C6H11BrN2O (P-1): theory against experiment

Volume. Calculations give 9.47 Å³/atom with r2SCAN+rVV10. Experiment gives 9.96 Å³/atom (133 K, diffraction).